According to DD-r2SCANH, selenium incorporated on the arsenic sublattice (Se_As) in AlNa3As2 in Ibam, #72 (site fraction 1/16) has a computed widest gap near the Fermi level of 1.442 eV and a largest spin moment on one atom of 0.013 μB. At the r2SCANh level, Sc2In2AlN5 in R-3m shows a computed widest gap near the Fermi level of 2.542 eV and a computed gap between filled and empty levels of 2.542 eV. According to r2SCAN+rVV10, W2BaO6 in C2/m, #12 has a computed widest gap near the Fermi level of 1.572 eV and a computed gap between filled and empty levels of 1.572 eV. According to DFT-HSE06, a neutral Al-on-Ga antisite (site 1 of 2) in InGa2Al5P8 in Pm (32-atom cell) has a computed widest gap near the Fermi level of 2.307 eV and a computed gap between filled and empty levels of 2.307 eV. According to RS-DDH, Cl substituting for Br (2-fold site) in TlPbBr3 in Cmcm (1 in 18) has a computed widest gap near the Fermi level of 3.911 eV and a computed gap between filled and empty levels of 3.911 eV. According to DFT-HSE06, Na substituting for Hf in HfGeO4 in C2/c (1 in 4) has a computed widest gap near the Fermi level of 2.881 eV, a computed gap between filled and empty levels of 1.901 eV, a net spin moment of the cell of 3 μB and a largest spin moment on one atom of 0.651 μB. At the r2SCAN+D4 level, ZnNaKO2 in C2/c, #15 shows a computed widest gap near the Fermi level of 2.424 eV and a computed gap between filled and empty levels of 2.424 eV. According to DFT-HSE06, sulfur incorporated on the oxygen sublattice (S_O) (1-fold site) in Sn3PO4F3 in P1, #1 (site fraction 1/12) has a computed widest gap near the Fermi level of 4.317 eV and a computed gap between filled and empty levels of 4.317 eV. In the lab, undoped Sn3PO4F3 (R3) shows a band gap of 4.31 eV (powder, 295 K, diffuse reflectance). According to mBJ, As substituting for N (next to 1 Ge, 1 Hf and 2 Si) in HfGe3Si2N8 in C2/m (1 in 16) has a computed widest gap near the Fermi level of 1.079 eV and a computed gap between filled and empty levels of 1.079 eV. According to DFT-HSE06, FeAs4 in C2/m, #12 has a computed widest gap near the Fermi level of 0.702 eV and a computed gap between filled and empty levels of 0.702 eV. According to DFT-r2SCAN, silicon incorporated on the phosphorus sublattice (Si_P) in GaBPSb in P3m1, #156 (site fraction 1/9) has a computed widest gap near the Fermi level of 0.653 eV and a computed gap between filled and empty levels of 0.000 eV. At the DD-r2SCANH level, TiInNaF6 in P312, #149 shows a computed widest gap near the Fermi level of 6.292 eV and a computed gap between filled and empty levels of 6.292 eV. At the DFT-HSE06 level, a neutral chlorine monovacancy (V_Cl) (4-fold site) in SrClBr in Pm, #6 (24-atom host supercell) shows a computed widest gap near the Fermi level of 4.085 eV, a computed gap between filled and empty levels of 0.816 eV, a net spin moment of the cell of 1 μB and a largest spin moment on one atom of 0.025 μB. At the r2SCAN+D3(BJ)-ATM level, Rb2SeF4Br2 in I4/mmm, #139 shows a computed widest gap near the Fermi level of 2.218 eV and a computed gap between filled and empty levels of 2.218 eV. At the DFT-HSE06 level, a neutral oxygen monovacancy (V_O) (next to 1 Cd, 1 Mg and 2 Sn) in Sn2CdMg3O8 in C2/m, #12 (28-atom host supercell) shows a computed widest gap near the Fermi level of 1.925 eV and a computed gap between filled and empty levels of 1.925 eV. According to HSE06+D3(BJ), iodine incorporated on the chlorine sublattice (I_Cl) (site 2 of 2) in InClBr2 in P1, #1 (site fraction 1/8) has a computed widest gap near the Fermi level of 3.496 eV and a computed gap between filled and empty levels of 3.496 eV. At the DFT-HSE06 level, bismuth incorporated on the calcium sublattice (Bi_Ca) in α-CaF2 (site fraction 1/16) (remark: doubtful: the run may have ended in a false, metastable or unconverged electronic or spin state) shows a computed widest gap near the Fermi level of 6.468 eV and a computed gap between filled and empty levels of 0.514 eV. In the lab, undoped CaF2 (Fm-3m) shows a band gap of 12.5 eV. According to DFT-HSE06, InHg2AgS4 in I-42m, #121 has a computed widest gap near the Fermi level of 0.893 eV and a computed gap between filled and empty levels of 0.893 eV. According to HISS, a neutral germanium antisite on the silicon site (Ge_Si) (site 1 of 5) in Ge7Si5 in Pm, #6 (24-atom host supercell) has a computed widest gap near the Fermi level of 1.294 eV and a computed gap between filled and empty levels of 1.294 eV. At the vdW-DF2 level, neutral interstitial helium (He_i) in SbSI in C2/m, #12 (36-atom host supercell) shows a computed widest gap near the Fermi level of 1.355 eV and a computed gap between filled and empty levels of 1.355 eV. Experimentally, undoped SbSI (Pnma) has a band gap of 1.9 eV (powder, room-temperature diffuse reflectance). At the DD-RSH-CAM level, manganese incorporated on the zirconium sublattice (Mn_Zr) in Zr2La2O7 in Fd-3m, #227 (site fraction 1/8) shows a computed widest gap near the Fermi level of 4.510 eV, a computed gap between filled and empty levels of 4.510 eV, a net spin moment of the cell of 3 μB and a largest spin moment on one atom of 3.388 μB. According to DFT (LDA), a neutral germanium monovacancy (V_Ge) in cristobalite-type GeO2 in P4_12_12, #92 (24-atom host supercell) (remark: doubtful) has a computed widest gap near the Fermi level of 1.484 eV. When undoped GeO2 (rutile, P42/mnm) is measured, the optical gap is 5.35 eV (direct-allowed transition). According to SCAN0, selenium incorporated on the sulfur sublattice (Se_S) (site 2 of 3) in ZrS2 in C2/m, #12 (Se doping level: 16.7%) has a computed widest gap near the Fermi level of 2.480 eV and a computed gap between filled and empty levels of 2.480 eV. When undoped ZrS2 (1T, P-3m1) is measured, the band gap is 1.7 eV. At the DFT-HSE06 level, Na6Ca3Ge3Se2Br16 in P1 (far pair) shows a computed widest gap near the Fermi level of 2.477 eV, a computed gap between filled and empty levels of 2.477 eV and an interaction energy of the pair (negative for attraction) of -0.438 eV.